Computed values

| compound | symmetry | system | theory | remark | result | expt. |
|---|---|---|---|---|---|---|
| Ge2STe | Amm2 | - | rev-vdW-DF2 | - | volume 24.2 Å³ per atom | - |
| AgIn3NiRh | No. 38 | +1% biaxial strain parallel to (001) | BEEF-vdW | - | theoretical band gap 0.00 eV | - |
| fcc gold | - | +1.5% biaxial strain parallel to (111) | r²SCAN | - | volume 17.7 Å³ per atom | unstrained Au (Fm-3m): volume = 16.96 Å³/atom (diffraction) |
| AgAl2CuS4 | No. 121 | +0.5% biaxial strain parallel to (001) | SevenNet-l3i5 (machine-learned potential) | - | energy relative to the unstrained cell 0.247 meV/atom; mean in-plane stress, positive in tension 0.391 GPa | - |
| Ge2S3Te | No. 5 | uniaxially strained by -0.5% along [010] | PET-OMat-S+D3(BJ) (machine-learned potential) | - | volume 25.7 Å³ per atom | - |
| CoCu5Ni2 | No. 139 | - | SevenNet-l3i5 (machine-learned potential) | without LO-TO splitting | highest zone-center phonon 274 cm⁻¹ | - |
| WMoCo6 | P-6m2 | - | r²SCAN | - | density of states within about 0.2 eV of the Fermi level 0.615 states/eV per atom; spin polarisation near the Fermi level 17.89 %; largest spin moment on one atom 0.801 μB | - |
| MnIr3Al2 | P-3m1 | - | mBEEF | - | density of states within about 0.2 eV of the Fermi level 0.314 states/eV per atom; spin polarisation near the Fermi level 63.10 %; largest spin moment on one atom 3.790 μB | - |
| C15Bi2O15W3 | P-1 | at 1 GPa | r2SCAN+rVV10 | - | theoretical band gap 2.21 eV | - |
| NbO6Rb2Ta | No. 44 | sheared by +3.38% between the [010] and [100] axes | GGA-PBEsol | doubtful | hole mass (harmonic mean over directions) 1.589 m_e | - |
| Al4As2Bi | No. 1 | - | r²SCAN | - | density of states within about 0.4 eV of the Fermi level 0.210 states/eV per atom | - |
| Ni2PtTi | No. 123 | -1.5% biaxial strain parallel to (001) | optB88-vdW | - | mean Fermi velocity 2.758 10⁵ m/s | - |
| Ba3Lu2S6 | No. 139 | - | GGA-PBEsol | - | theoretical band gap 1.45 eV | - |
| Al6CoCuPt4 | No. 139 | -1% biaxial strain parallel to (001) | r²SCAN | - | lattice constant a 4.267 Å; lattice constant c 17.91 Å; density 10.84 g/cm³; mean distance to the nearest neighbour 2.562 Å; shortest distance from Al to its first shell of neighbours 2.535 Å; longest distance from Al to its first shell of neighbours 3.108 Å | - |
| Cd6SSeTe8Zn4 | No. 1 | - | r²SCAN | - | volume 30.7 Å³ per atom | - |
| Ir2Ni | No. 63 | - | PBEsol+DMFT | - | largest lasting moment of a d shell in the paramagnet 0.144 μB; largest instantaneous moment of a d shell 1.063 μB; mass enhancement of the quasiparticles 1.215 | - |
| Ge2Ni2PdW | No. 99 | sheared by +1.12% between the [110] and [001] axes | MACE-MPA-0 (machine-learned potential) | - | energy relative to the unstrained cell 0.255 meV/atom; shear stress 0.533 GPa | - |
| MgCoAl4O8 | F-43m | - | GGA-PBEsol | - | volume 9.5 Å³ per atom | - |
| BiCsNa2Se4 | No. 121 | - | vdW-DF-cx | doubtful | hole mass (harmonic mean over directions) 0.677 m_e | - |
| Sc2MnCuIn4 | Amm2 | - | GGA-PBEsol | - | magnetic moment 0.31 μB per atom | - |
| CrPbRh2 | No. 139 | -1% biaxial strain parallel to (001) | PBEsol+DMFT | - | largest lasting moment of a d shell in the paramagnet 3.654 μB; largest instantaneous moment of a d shell 3.864 μB | - |
| GdPd3B | Pm-3m | - | GGA-PBEsol | - | magnetic moment 1.42 μB per atom | - |
| BiZnPTe | R-3m | +1% biaxial strain in the (0001) plane, other dimensions held | HSE06+D3 | - | mean distance to the nearest neighbour 2.747 Å; shortest distance from Bi to its first shell of neighbours 2.994 Å; longest distance from Bi to its first shell of neighbours 3.081 Å | - |
| Co3RuAg6Cu6 | Pm | +0.5% uniaxial strain along [100] | r²SCAN | - | magnetic moment 0.41 μB per atom | - |
| SiC (silicon carbide) | No. 156 | - | LDA | - | bulk modulus 218 GPa | SiC (B3, F-43m): bulk modulus = 211 GPa (derived from elastic constants) |
| Ni7Cd | Fm-3m | - | GGA-PBEsol | - | formation energy 0.11 eV per atom | - |
| BaMnSb | P4/nmm | - | LDA | not the ground state; doubtful | magnetocrystalline anisotropy (positive for an easy axis) 0.031 meV/atom | - |
| Cs2NiRh2S4 | No. 67 | -2.4% (001) biaxial strain, out-of-plane dimension fixed | HSE | - | mean distance to the nearest neighbour 2.479 Å; shortest distance from Cs to its first shell of neighbours 3.309 Å; longest distance from Cs to its first shell of neighbours 4.117 Å | - |
| GeO3Zr | No. 99 | - | sX-LDA | - | theoretical smallest direct gap 3.348 eV; median energy of the optical transitions 7.637 eV | - |
| Mo2Se3Te | No. 187 | - | TASK | - | electron effective mass 0.71 electron masses | - |
| BiSc5Se4 | No. 71 | - | GGA-PBEsol | - | lowest optical phonon at the zone centre (negative if imaginary) 46.62 cm⁻¹ | - |
| Hf2MoS6 | No. 148 | 2 GPa | LDA (VWN) | - | spin polarisation near the Fermi level 19.92 %; largest spin moment on one atom 0.626 μB | - |